{"formula": "trigonal HgMg₂Se₆Zn₃", "sg": "P3m1, no. 156", "xc": "DFT-HSE06", "formation energy [eV/atom]": -0.9}
{"formula": "trigonal CaHg₂S₄Zn", "sg": "P3m1, no. 156", "xc": "DFT (LDA)", "calculated band gap [eV]": 0.2}
{"formula": "tetragonal Al₂CuPS₂", "sg": "I4̄m2, no. 119", "xc": "DFT-HSE06", "calculated band gap [eV]": 2.3}
{"formula": "rhombohedral Mg₂O₆SrTe", "sg": "R3̄, no. 148", "xc": "DFT-r2SCAN", "static dielectric constant": 11}
{"formula": "trigonal Hf₃S₃SeTe₂", "sg": "P31m, no. 157", "xc": "HSE06+D3(BJ)", "lowest optical phonon at the zone centre (negative if imaginary) [cm⁻¹]": 63.86}
{"formula": "Mg2Co3In", "sg": "Cmmm", "xc": "optB88-vdW", "remark": "doubtful: it includes the strain energy of another functional's geometry", "formation energy [eV/atom]": 0.1}
{"formula": "cubic IrPtSi", "sg": "F4̄3m, no. 216", "xc": "DFT-PBEsol", "bulk modulus [GPa]": 261}
{"formula": "TaRuCo", "sg": "P63/mmc", "case": "at 6 GPa", "xc": "DFT-r2SCAN", "change in volume [%]": -2.039}
{"formula": "monoclinic Ga₂LaMgNi₂", "sg": "C2/m, no. 12", "xc": "DFT-r2SCAN", "density of states within about 0.4 eV of the Fermi level [states/eV per atom]": 0.578, "highest zone-centre vibration of the computed cell [cm⁻¹]": 316.1}
{"formula": "rhombohedral CaLa₂O₆Sn", "sg": "R3, no. 146", "xc": "DFT-PBEsol", "static dielectric constant": 21}
{"formula": "trigonal Bi₂Ge₂S₅", "sg": "P3̄m1, no. 164", "xc": "DFT (LDA)", "formation energy [eV/atom]": -0.4}
{"formula": "monoclinic CsS₂V", "sg": "C2/c, no. 15", "case": "-3% uniaxial strain along [010]", "xc": "DFT-r2SCAN", "remark": "doubtful", "lowest optical phonon at the zone centre (negative if imaginary) [cm⁻¹]": 45.00}
{"formula": "trigonal NbPtS₃Se", "sg": "P3m1, no. 156", "xc": "r2SCAN+rVV10", "formation energy [eV/atom]": -0.8}
{"formula": "delafossite AlCuO₂", "sg": "R3̄m, no. 166", "case": "+2% uniaxial strain along [0001]", "xc": "DFT-r2SCAN", "volume [Å³/atom]": 10, "observed": "unstrained AlCuO2 (R-3m): volume = 10.04 Å³/atom (diffraction)"}
{"formula": "tetragonal GeIO₂Sb", "sg": "I4mm, no. 107", "xc": "WC", "electron effective mass [m_e]": 0.24}
{"formula": "tetragonal GaMoNbTi", "sg": "P4mm, no. 99", "xc": "PET-OMat-S (machine-learned potential)", "shear modulus (Hill average) [GPa]": 63.26, "Young's modulus (Hill average) [GPa]": 166.9, "elastic constant C11 [GPa]": 249.3, "elastic constant C12 [GPa]": 111.2, "elastic constant C13 [GPa]": 116.7, "elastic constant C33 [GPa]": 203.5}